Task: estimate the SevenNet-0 (machine-learned potential) result for orthorhombic NbAg3Se2Te2 in Cmm2, #35.
Answer: V/N 32 Å3/atom

Task: estimate the BLYP+U result for triclinic Mn2As5P3 in P1, #1.
Answer: V/N 19 Å3/atom

Task: estimate the PET-MAD-S 1.6 (machine-learned potential) result for orthorhombic Ti3GeO8 in C222, #21.
Answer: V/N 11 Å3/atom

Task: estimate the DFT (PBEsol) result for orthorhombic TaAg3Se2Te2 in Cmm2, #35.
Answer: V/N 30 Å3/atom

Task: estimate the DFT (r2SCAN) result for antipolar orthorhombic zirconium oxide.
Answer: V/N 11 Å3/atom
When ZrO2 (P21/c) is measured, the volume is 11.70 Å³/atom (diffraction).

Task: estimate the PET-OMAD-S+D3(BJ) (machine-learned potential) result for trigonal SnHf2S2Se4 in P3m1, #156 (-3% biaxial strain in the (0001) plane).
Answer: V/N 21 Å3/atom

Task: estimate the mBEEF result for BaCa4Mg in P4/mmm.
Answer: V/N 44 Å3/atom

Task: estimate the r2SCAN+SOC result for tetragonal HfZnSb in P4/nmm, #129.
Answer: V/N 21 Å3/atom